{"formula": "AlGa7S8", "sg": "P3m1, #156", "xc": "rVV10", "lowest zone-center optical phonon frequency (negative if imaginary) [cm-1]": 15.34}
{"formula": "O5VW", "sg": "Amm2, #38", "case": "in the unit cell of RuWO5", "xc": "r²SCAN", "DOS within ~0.2 eV of E_F [states/eV per atom]": 0.248, "spin polarization near E_F [%]": 89.44, "largest local spin magnetic moment μ_spin [μB]": 0.863}
{"formula": "AgPt2Si", "sg": "C2/m, #12", "xc": "GGA-PBEsol", "cell volume per atom [Å³/atom]": 15.2}
{"formula": "LaGaOSe2", "sg": "Aem2", "xc": "HSE06", "calculated minimum direct energy gap [eV]": 2.081, "direction-averaged hole mass m_h (harmonic mean) [mₑ]": 0.530}
{"formula": "palmierite-type Ba3O8P2", "xc": "r²SCAN+D3(BJ)-ATM", "cell volume per atom [Å³/atom]": 14.6, "observed": "volume = 14.64 Å³/atom (diffraction)"}
{"formula": "SiF4", "sg": "I-43m", "case": "at 6 GPa", "xc": "r²SCAN+D3(BJ)", "remark": "without LO-TO splitting", "ω_max(Γ) [cm-1]": 988}
{"formula": "FeTeTi", "sg": "F-43m, #216", "xc": "r²SCAN", "cell volume per atom [Å³/atom]": 16.6}
{"formula": "BIr2NiSc", "sg": "P4/mmm, #123", "xc": "HSE06", "lowest zone-center optical phonon frequency (negative if imaginary) [cm-1]": 109.1}
{"formula": "As4B3In3Sb2", "sg": "P3m1, #156", "xc": "r²SCAN", "calculated bandgap [eV]": 0.00}
{"formula": "RuCuAl", "sg": "P4/nmm", "xc": "LAK", "remark": "doubtful: it includes the strain energy of another functional's geometry", "ΔH_f [eV/atom]": -0.31}
{"formula": "CuNb2Pt", "sg": "C2/m, #12", "xc": "r²SCAN+rVV10", "calculated bandgap [eV]": 0.00}
{"formula": "BiBrSe", "sg": "R3m, #160", "xc": "rev-vdW-DF2", "remark": "without LO-TO splitting", "ω_max(Γ) [cm-1]": 181, "observed": "BiBrSe (Pnma): highest zone-centre phonon = 180 cm⁻¹ (film, Raman)"}
{"formula": "AlHfSi", "sg": "Fdd2, #43", "xc": "HSE06", "lowest zone-center optical phonon frequency (negative if imaginary) [cm-1]": 84.32}
{"formula": "CaCdCu", "sg": "P4/nmm, #129", "xc": "MACE-MPA-0 (machine-learned potential)", "C44 [GPa]": 23.17, "VRH Poisson's ratio": 0.313, "aggregate compressional wave velocity V_P [km/s]": 3.481, "polycrystalline transverse sound velocity [km/s]": 1.817, "Debye temperature from elastic constants [K]": 211.3}
{"formula": "As2La3Te", "sg": "Immm, #71", "xc": "r²SCAN", "crystal density [g/cc]": 6.158, "mean NN distance [Å]": 3.073, "lattice parameter along the a axis [Å]": 4.423, "lattice parameter b [Å]": 6.314, "c-axis length [Å]": 13.40, "mean distance between the tellurium site and the 6 closest atoms [Å]": 3.238}
{"formula": "Cd4Hg2SeTe5", "sg": "P3m1, #156", "xc": "B3PW91", "calculated bandgap [eV]": 0.73}
{"formula": "RbKPb2Sb2", "sg": "P4mm", "xc": "GGA-PBEsol", "DOS within ~0.2 eV of E_F [states/eV per atom]": 0.411}
{"formula": "Pb4Se2Te3Zn", "sg": "I-4m2, #119", "xc": "r²SCAN", "remark": "without LO-TO splitting", "ω_max(Γ) [cm-1]": 161}
{"formula": "CuTeY2", "sg": "R3m, #160", "case": "in the unit cell of Y2PdTe", "xc": "r²SCAN", "bulk resistivity at room temperature [μΩ-cm]": 105.1}
{"formula": "HfPt2Zr3", "sg": "P4mm, #99", "xc": "HISS", "DOS within ~0.2 eV of E_F [states/eV per atom]": 0.400}
{"formula": "CdMg2O6Zn3", "sg": "P3m1, #156", "case": "-1.6% (10-10) biaxial strain", "xc": "LDA", "strain energy per atom [meV/atom]": 5.698, "direction-averaged in-plane stress σ_ip (positive for tension) [GPa]": -5.970}
{"formula": "Al5As2P3", "sg": "R3m, #160", "xc": "BEEF-vdW", "cell volume per atom [Å³/atom]": 21.9}
{"formula": "trigonal Se", "sg": "P3121, #152", "case": "sheared by +3.38% between the [0001] and [1-100] axes", "xc": "LDA", "remark": "doubtful: it relaxed to a cell whose proportions differ from the given one's by over 8%", "strain energy per atom [meV/atom]": 4.175, "stress in shear [GPa]": 1.798}
{"formula": "Cd3HgSe3Te", "sg": "Cm, #8", "xc": "AM05", "ΔH_f [eV/atom]": -0.45}